First-principles data

## Pb2Sc2O5 in P4/mmm, on the lattice of Ba2Sc2O5
MN12-SX results
calculated energy gap: 1.93 eV

## HfNi5 in Cmmm, orthorhombic
HSEsol results
calculated energy gap: 0.00 eV

## Ni6CuAgGa4 in I4/mmm, tetragonal, +3% biaxial strain in the (100) plane
DFT-PBEsol results
N(E) within ~0.4 eV of EF: 0.518 states/eV per atom
E_strained − E_unstrained: 17.11 meV/atom
mean in-plane stress (negative in compression): 7.054 GPa

## Mn3NP in Cmcm, orthorhombic, no spin
HSE12 results
N(E) within ~0.4 eV of EF: 0.390 states/eV per atom
ΔE vs. FM start: 2422 meV per Mn atom

## Ni3Cu3Sn2 in Pmmm, orthorhombic
DFT (r2SCAN) results
elastic Debye temperature θD: 314.7 K

## V2WO8 in P1, triclinic, P1 order with 75% unlike pairs
hybrid DFT (HSE06) results
calculated energy gap: 2.53 eV

## KSnAs in P63mc
DFT (r2SCAN) results
atomic volume: 31.7 Å3/atom
expt.: volume 31.21 Å³/atom (diffraction)

## Ti2CrN3 in I4/mmm, tetragonal, -1.5% biaxial strain in the (001) plane
LAK results
atomic volume: 9.4 Å3/atom

## Ti4N3 in I4/mmm, at 5 GPa
DFT-PBEsol results
reflectance at 589 nm: 55.77 %
refractive index at 589 nm: 2.697
imaginary part of the refractive index at 589 nm: 3.275
refractive index at 193 nm: 2.020
imaginary part of the refractive index at 193 nm: 1.806

## Ti3Cr5 in Im-3m, cubic
PET-OMat-S (machine-learned potential) results
ΔHf: 0.08 eV atom⁻¹

## C10H12P2O4 in P-1, triclinic
SOGGA11 results
calculated minimum direct band gap: 3.977 eV

## BaHgZn2 in R3m
hybrid DFT (HSE06) results
atomic volume: 27.5 Å3/atom

## Pb3SnSe3Te in Amm2, orthorhombic
AM05 results
reflectance at 589 nm: 63.95 %
refractive index at 589 nm: 5.712
imaginary part of the refractive index at 589 nm: 4.280
refractive index at 193 nm: 1.291
imaginary part of the refractive index at 193 nm: 1.300

## MoRu2Al6 in Fmmm, orthorhombic
SevenNet-l3i5 (machine-learned potential) results
ΔHf: -0.56 eV atom⁻¹

## niobium metal
DFT-PBEsol results
bulk elastic modulus: 185 GPa
expt.: bulk modulus 170.2 GPa (300 K)

## Cd4SnTe5 in I4/mmm, tetragonal
hybrid DFT (HSE06) results
remark: doubtful: it includes the strain energy of another functional's geometry
ΔHf: -0.36 eV atom⁻¹